{"formula": "YTeF", "sg": "P6₃mc", "case": "on the lattice of YSeF", "xc": "DSH", "calculated bandgap energy [eV]": 2.7}
{"formula": "Pb₅Si₃", "sg": "Pm", "xc": "HSE06", "calculated bandgap energy [eV]": 0.0}
{"formula": "wolframite InTaO₄", "sg": "P2/c", "xc": "HSE06", "calculated bandgap energy [eV]": 5.3}
{"formula": "HfFe4Pd", "sg": "F-43m", "case": "+2.25% shear strain between [110] and [001]", "xc": "r2SCAN+rVV10", "calculated bandgap energy [eV]": 0.0}
{"formula": "Hf₄N", "sg": "Pm3̄m", "case": "-1.5% uniaxial strain along [001]", "xc": "HSE03", "calculated bandgap energy [eV]": 0.0}
{"formula": "GaS", "sg": "Pnnm", "experiment": "GaS (phase not stated): band gap = 2.5 eV (indirect, bulk)", "xc": "HSE06", "calculated bandgap energy [eV]": 2.7}
{"formula": "V₂MoCr", "sg": "F4̄3m", "case": "+1.5% biaxial strain in the (001) plane", "xc": "HSE06", "calculated bandgap energy [eV]": 0.0}
{"formula": "CaNbNO2", "sg": "I4cm", "experiment": "CaNbNO2 (alloy, Pnma): band gap = 2.0 eV", "xc": "optB88-vdW", "calculated bandgap energy [eV]": 1.3}
{"formula": "La2ScRhZn2", "sg": "I4/mmm", "xc": "r2SCAN", "calculated bandgap energy [eV]": 0.0}
{"formula": "CdAlAsSe", "sg": "R3m", "case": "-3% biaxial strain in the (0001) plane", "xc": "B3PW91", "calculated bandgap energy [eV]": 2.2}
{"formula": "AlN", "case": "-0.5% uniaxial strain along [0001]", "experiment": "unstrained AlN (P63mc): band gap = 5.9 eV", "xc": "DD-r2SCANH", "calculated bandgap energy [eV]": 6.7}
{"formula": "CsCl-type CsI", "sg": "Pm3̄m", "experiment": "band gap = 6.2 eV", "xc": "HLE17", "calculated bandgap energy [eV]": 5.2}
{"formula": "wurtzite CdS", "sg": "P63mc", "case": "+3% uniaxial strain along [0001]", "experiment": "unstrained CdS (P63mc): band gap = 2.58 eV (at 1.3 K)", "xc": "DD-r2SCANH", "calculated bandgap energy [eV]": 2.4}
{"formula": "GaAl₂P₂As", "sg": "P3m1", "case": "+0.75% biaxial strain in the (0001) plane", "xc": "PBEsol", "calculated bandgap energy [eV]": 1.3}
{"formula": "Cd3ZnS3Te", "sg": "P3m1", "case": "+1.5% biaxial strain in the (0001) plane", "xc": "PBE0", "calculated bandgap energy [eV]": 1.4}
{"formula": "PbZrO₃", "sg": "R3̄c", "case": "on the lattice of BaZrO3", "xc": "GW (G0W0 from HSE06)", "calculated bandgap energy [eV]": 3.8}
{"formula": "TiFeCoSi", "sg": "F4̄3m", "case": "-0.75% biaxial strain in the (001) plane", "xc": "r2SCAN", "calculated bandgap energy [eV]": 0.0}
{"formula": "CuAlTe₂", "sg": "I4̄2d", "case": "+3% biaxial strain in the (100) plane", "experiment": "unstrained CuAlTe2 (I-42d): band gap = 2.06 eV", "xc": "LDA", "calculated bandgap energy [eV]": 0.8}
{"formula": "Sn3SSe5", "sg": "P3m1", "case": "at 2 GPa", "experiment": "Sn3SSe5 (alloy, P-3m1) at ambient pressure: optical gap = 1.41 eV (300 K, piezoreflectance)", "xc": "TASK", "calculated bandgap energy [eV]": 1.2}
{"formula": "BaMg₂Se₃", "sg": "Immm", "xc": "GW (G0W0 from r2SCAN)", "calculated bandgap energy [eV]": 3.0}
{"formula": "Sc₂YAl₃N₆", "sg": "P3m1", "xc": "HSE06", "calculated bandgap energy [eV]": 1.3}
{"formula": "Sc₂InAlN₄", "sg": "C2/m", "xc": "r2SCANh", "calculated bandgap energy [eV]": 2.7}
{"formula": "MgTe", "sg": "F-43m", "experiment": "band gap = 3.6 eV", "xc": "HSE06", "calculated bandgap energy [eV]": 3.3}
{"formula": "FrLiZnPo₂", "sg": "I4̄m2", "xc": "PBEsol", "calculated bandgap energy [eV]": 0.6}
{"formula": "TeSe₂", "sg": "C2", "xc": "r2SCAN+D3(BJ)", "calculated bandgap energy [eV]": 0.8}
{"formula": "BaBiO₂Br", "sg": "I4mm", "xc": "LDA", "calculated bandgap energy [eV]": 1.8}
{"formula": "Sr2CdPAs", "sg": "P21/m", "xc": "HSE06", "remark": "doubtful: a reported test of magnetic order or of stability may not show what is said of it", "calculated bandgap energy [eV]": 1.4}
{"formula": "BeZn₄SeTe₄", "sg": "Imm2", "case": "-0.75% biaxial strain in the (001) plane", "xc": "PBEsol", "calculated bandgap energy [eV]": 1.3}
{"formula": "Cu₃Ni", "sg": "Fm3̄m", "experiment": "Cu0.75Ni0.25 (alloy, Fm-3m): band gap = 0 eV (metallic, no gap)", "xc": "N12-SX", "calculated bandgap energy [eV]": 0.0}
{"formula": "NbPt₃", "sg": "Fmmm", "xc": "PBEsol", "calculated bandgap energy [eV]": 0.0}
{"formula": "alpha-Ti", "case": "-1.2% biaxial strain in the (10-10) plane", "experiment": "unstrained Ti (P63/mmc): band gap = 0 eV (a metal, no gap)", "xc": "HSE06", "calculated bandgap energy [eV]": 0.0}
{"formula": "HfInSe", "sg": "P4/nmm", "xc": "optB86b-vdW", "calculated bandgap energy [eV]": 0.0}